Computed values

[r2SCAN+D4] orthorhombic HIO₃ (hydrogen iodate) (P2₁2₁2₁): volume per atom = 12.6 Å^3/atom; vs measured: volume = 12.59 Å³/atom (diffraction)
[r²SCAN] orthorhombic CdCrS₂ (I2₁2₁2₁): highest magnetic moment on any atom = 3.36 μB, saturation magnetization = 0.54 T, ferromagnetic stabilization energy relative to the lowest competing magnetic order = 20 meV per magnetic atom
[PBEsol] tetragonal Ca₂Cu₃ZnSi₄ (P-4m2): volume per atom = 16.1 Å^3/atom
[r²SCAN] tetragonal SrMg₄ (I4/mmm): ρ = 2.06 g/cm³, signed distance to the hull of all other phases (positive above) = 120 meV per atom, E_coh = 1.69 eV atom⁻¹, N(EF) = 0.60 per eV per atom
[r²SCAN] rhombohedral Li₂Ga₂Al (R-3m): formation energy from the elements = -0.20 eV atom⁻¹
[r2SCAN+rVV10] rhombohedral KGeBr₃ (potassium germanium tribromide) (R3c): lowest zone-center optical phonon frequency = 35 cm^-1, max. Gamma-point phonon frequency (incl. LO/TO splitting) = 214 cm^-1, mean polar phonon frequency = 69 cm^-1
[PBEsol] orthorhombic Y₃Tc₂Ge₃ (Cmcm): theoretical band gap = 0.00 eV
[r2SCAN+rVV10] B1 lutetium(III) nitride: ρ = 11.92 g/cm³, signed distance to the hull of all other phases (positive above) = -754 meV per atom, E_coh = 6.85 eV atom⁻¹; vs measured: density = 11.6 g/cm³
[r2SCAN+rVV10] tetragonal Ca(SCN)₂ (calcium thiocyanate) (P4₂/nmc): ρ = 2.05 g/cm³, E_coh = 5.22 eV atom⁻¹
[r²SCAN] trigonal TaSeS (P3m1): volume per atom = 21.8 Å^3/atom
[r²SCAN] Li3MnCuAs2 (Pnma): highest magnetic moment on any atom = 4.09 μB, saturation magnetization = 0.00 T, ferromagnetic stabilization energy relative to the lowest competing magnetic order = -229 meV per magnetic atom
[r²SCAN] cubic Cu₂BeAl (Fm-3m): total magnetic moment per atom = 0.00 Bohr magnetons per atom